Computed values

In8GaSi (P1, #1) | HSE06 | average volume per atom 25.0 A^3/atom
TaW5As6 (Amm2, #38) | PET-OMAD-S (machine-learned potential) | average volume per atom 15.8 A^3/atom
Zr3TiTa2Ge4 (Amm2) | optB88-vdW | average volume per atom 18.2 A^3/atom
VCoNi (Imm2) | MACE-MPA-0 (machine-learned potential) | average volume per atom 11.4 A^3/atom
AuCu2GaTe4 (Amm2, #38) | HISS | average volume per atom 27.1 A^3/atom
HfZrCoSi2 (C2/m, #12) | r2SCAN+rVV10 | average volume per atom 15.5 A^3/atom
ZnIn2Se2S2 (Cmm2, #35) | r2SCAN | average volume per atom 25.6 A^3/atom
Pt4Ni5 (I4/mmm) | r2SCAN | average volume per atom 12.9 A^3/atom
SrCu2SiS4 (I-42m) | PET-OMAD-S (machine-learned potential) | average volume per atom 19.2 A^3/atom
KLiNb2O6 (R3) | PBEsol | average volume per atom 12.4 A^3/atom
SnS2 (Fd-3m, #227) | PBEsol | average volume per atom 23.1 A^3/atom
Rh2NiAl4 (R-3m, #166) | r2SCAN | average volume per atom 14.1 A^3/atom
Ti2Ta3Si4 (P21/c, #14) | HSE06 | average volume per atom 15.5 A^3/atom
Rb2WClI2Br3 (Fmm2, #42) | PBEsol | average volume per atom 33.1 A^3/atom
Ti2V2GaS8 (Imm2, #44) | SevenNet-l3i5 (machine-learned potential) | average volume per atom 18.7 A^3/atom
Hg4N2ICl (P63/mmc, #194) | r2SCAN | average volume per atom 27.4 A^3/atom
HfV3 (Fm-3m, #225) | PET-OMat-S (machine-learned potential) | average volume per atom 15.6 A^3/atom
Sr2IrCd2 (C2/m, #12) | MACE-MPA-0 (machine-learned potential) | average volume per atom 29.1 A^3/atom
Na2ZnPH (P21/m) | PET-OMat-S (machine-learned potential) | average volume per atom 17.5 A^3/atom
Sr2CuPAs (Cmc21, #36) | SevenNet-0 (machine-learned potential) | average volume per atom 26.5 A^3/atom
SrTiO3 (R3m) | HSE06 | average volume per atom 11.9 A^3/atom; vs expt.: SrTiO3 (Pm-3m): volume 11.91 Å³/atom (diffraction)
CoTiO3 (R-3, #148) | MACE-MPA-0 (machine-learned potential) | average volume per atom 10.7 A^3/atom; vs expt.: volume 10.31 Å³/atom (diffraction)
Y2Au2Hg3 (C2/m, #12) | PBEsol | average volume per atom 22.0 A^3/atom
CaZn3In (Fmm2, #42) | PBEsol | average volume per atom 20.1 A^3/atom